Formula, Space group, Functional, Remark, Highest zone-center phonon [cm⁻¹], measured
CaMoF6, R-3, r²SCAN+U, without LO-TO splitting, 628, -
V3Mn2O8, "C2/m, #12", r²SCAN+U, without LO-TO splitting, 690, -
Cu3MnSe2S2, C2, DFT (r2SCAN), without LO-TO splitting, 343, -
oxammite ((NH4)2C2O4·H2O), -, r²SCAN+rVV10, without LO-TO splitting, 3345, -
FeMgLa2O6, "C2/m, #12", r²SCAN+U, without LO-TO splitting, 681, -
InFeF6, "R-3, #148", r²SCAN+U, without LO-TO splitting, 614, -
RbS3, "P-1, #2", r²SCAN+rVV10, without LO-TO splitting, 575, -
MnCo3Te4, "P-43m, #215", r²SCAN+U, without LO-TO splitting, 221, -
defect chalcopyrite Ga2MnSe4, -, DFT (r2SCAN), without LO-TO splitting, 247, "highest zone-centre phonon = 255.3 cm⁻¹ (single crystal, 295 K, polarised Raman)"
LaCrAs2O8, "P-3m1, #164", r²SCAN+U, has imaginary modes; without LO-TO splitting, 966, -
Sn2Al2Ba3, "Immm, #71", DFT (r2SCAN), without LO-TO splitting, 370, -
Mo2BaK2O8, "R-3m, #166", DFT (r2SCAN), has imaginary modes; without LO-TO splitting, 919, -